{"formula": "GaF3", "sg": "R-3c", "case": "on the r2SCAN structure", "xc": "evGW0", "calculated least direct gap [eV]": 10.81, "lab value": "band gap 9.6 eV (rhombohedral)"}
{"formula": "SiI4 (silicon(IV) iodide)", "sg": "Pa-3", "xc": "DFT-HSE06", "calculated least direct gap [eV]": 4.01}
{"formula": "schafarzikite (FeSb2O4)", "xc": "r2SCANh", "calculated least direct gap [eV]": 1.29}
{"formula": "Pb3B3O10N", "sg": "Pnma", "xc": "HSE06, corrected for spin-orbit coupling", "calculated least direct gap [eV]": 4.32}
{"formula": "Nb2Cs3AsSe11", "sg": "Cc", "case": "r2SCAN+rVV10 optimized structure", "xc": "G0W0@r2SCAN, plus r2SCAN's shift by spin-orbit coupling", "calculated least direct gap [eV]": 2.48}
{"formula": "Li2WO6Te", "sg": "P21/c", "xc": "DFT-PBEsol", "calculated least direct gap [eV]": 3.40}
{"formula": "La3CuGeSe7", "sg": "P63", "xc": "r2SCAN+D3", "calculated least direct gap [eV]": 1.59, "lab value": "band gap 2.0 eV (hexagonal, approximate value)"}
{"formula": "Ba3Bi2TeO9", "sg": "P-3c1", "xc": "r2SCAN0", "calculated least direct gap [eV]": 4.21}
{"formula": "InTlP2Se6", "sg": "P-1", "case": "r2SCAN+rVV10 optimized structure", "xc": "B3LYP", "remark": "it relaxed far from the starting structure", "calculated least direct gap [eV]": 2.68}
{"formula": "α-TeO2", "sg": "P41212", "case": "on the r2SCAN structure", "xc": "QSGW with the vertex", "calculated least direct gap [eV]": 5.23, "lab value": "smallest direct gap 3.79 eV (alpha-TeO2 (paratellurite), powder, diffuse reflectance spectroscopy)"}
{"formula": "B1 lithium bromide", "case": "structure relaxed at the r²SCAN level", "xc": "PBE0", "calculated least direct gap [eV]": 6.90, "lab value": "band gap 7.6 eV (rock salt, mostly low-temperature values)"}
{"formula": "orthorhombic SiP", "sg": "Cmc21", "xc": "r2SCANh", "calculated least direct gap [eV]": 2.27, "lab value": "band gap 1.71 eV"}